Computed values

Crystal	Space group	System	Method	Formation energy from the elements [eV atom⁻¹]	expt.
cubic LuCu$_7$O$_{12}$	#204	-	r2SCAN+U	-0.9	-
monoclinic Zr$_2$TiO$_6$	#7	-	r2SCAN	-3.6	-
SrMo2O4	P-1	-	r2SCAN	-2.3	-
orthorhombic V$_{12}$Fe$_5$B$_2$	#65	-	PBEsol	-0.3	-
NaFeGe	Pmmn	-	r2SCAN	0.0	-
orthorhombic Ga$_3$Br$_5$	#63	-	r2SCAN+rVV10	-0.8	-
WSe3	Immm	-	r2SCAN+rVV10	-0.1	-
tetragonal CrHf$_2$N$_2$	#139	-	r2SCAN	-1.5	-
CaB2O4	P63	-	r2SCAN	-2.9	CaB2O4 (orthorhombic): formation enthalpy = -2077 kJ/mol (298 K)
monoclinic Fr$_2$BiCu$_3$F$_{11}$	#6	-	r2SCAN+U	-2.3	-
monoclinic Mg$_2$Ga$_2$O$_3$	#10	-	r2SCAN	-2.1	-
paramontroseite VO2	Pnma	-	r2SCAN	-2.6	V2O4 (alpha, P21/c): formation enthalpy = -1427.2 kJ/mol (298 K)
monoclinic Mg$_2$MoO$_5$	#9	-	r2SCAN	-2.5	-
Co3RhSi2	Pmn21	-	r2SCAN	-0.4	-
SrNi4Si	C2/m	-	r2SCAN	-0.3	-
Cd(OH)Cl	P3m1	-	r2SCAN+rVV10	-1.3	Cd(OH)Cl (P63mc): formation enthalpy = -498 kJ/mol (powder, 298 K, observed value from the National Bureau of Standards thermochemical tables)
orthorhombic CoNi$_5$Si$_3$	#38	-	r2SCAN	-0.5	-
trigonal ScIn$_3$S$_6$	#162	-	r2SCAN+rVV10	-1.1	-
tetragonal Ta$_2$OsIr	#123	-	PBEsol	-0.4	-
Nb2Cr4C3	P-3m1	-	r2SCAN	-0.1	-
VMo3S8	P-6m2	-	r2SCAN	-1.0	-
rhombohedral HfVZn$_2$	#160	spin-restricted	r2SCAN	-0.2	-
ScAlZrSe5	P63mc	-	r2SCAN+rVV10	-1.4	-
triclinic In$_2$WO$_3$	#2	spin-restricted	r2SCAN	-1.5	-
CuSi2N3	Cmc21	-	r2SCAN	-0.9	-
triclinic Ba$_3$ZnP$_3$	#1	spin-restricted	r2SCAN	-1.0	-
orthorhombic ordered Sn$_{0.5}$Ge$_{0.5}$O$_2$	#60	-	r2SCAN+rVV10	-1.9	-
orthorhombic W$_3$N$_5$	#61	-	r2SCAN	-0.5	-
rocksalt lanthanum monobismuthide	-	-	r2SCAN	-1.3	formation enthalpy = -53 kcal/mol (NaCl type)
monoclinic V$_5$CrGa$_3$N$_3$	#12	-	r2SCAN	-0.8	-
Ti2O3(SO4)	C2	-	r2SCAN+rVV10	-2.5	-
monoclinic Zr$_3$P$_4$S$_{10}$	#12	spin-restricted	r2SCAN+rVV10	-0.9	-